We ran PBEsol on Al2PAs (space group P3m1, no. 156) (at 0.5 GPa) and found that its volume is 22 Å³ per atom. We ran LDA on Sn2Bi2Te5 (space group Cm) and found that its volume is 33 Å³ per atom. When Cd4SeTe3 (space group I-42m) is calculated with LDA, the volume is 32 Å³ per atom. We ran MACE-MPA-0 (machine-learned potential) on Pt2GeSi (space group Fm-3m, no. 225) and found that its volume is 15 Å³ per atom. We ran HSE06 on BaPdGeSi2 (space group I4mm, no. 107) and found that its volume is 20 Å³ per atom. We ran PBEsol on Ti2Si3C5 (space group P3m1) and found that its volume is 11 Å³ per atom. We ran SevenNet-0 (machine-learned potential) on Ge7STe6 (space group R-3m) and found that its volume is 26 Å³ per atom. We ran PBEsol on LiYTe2 (space group P-3m1) and found that its volume is 27 Å³ per atom. We ran PET-OMAD-S (machine-learned potential) on Cu2Ga2SeS3 (space group C2, no. 5) and found that its volume is 19 Å³ per atom. We ran HSE06 on Hf3Co (space group P4/mmm, no. 123) and found that its volume is 19 Å³ per atom. We ran PBEsol on La2Ni2Zn (space group C2/m, no. 12) and found that its volume is 20 Å³ per atom. When CuGaCl4 (space group I-4, no. 82) is calculated with r2SCAN, the volume is 25 Å³ per atom. In experiments on CuGaCl4 (P-42c), the volume is 24.90 Å³/atom (288 K, diffraction).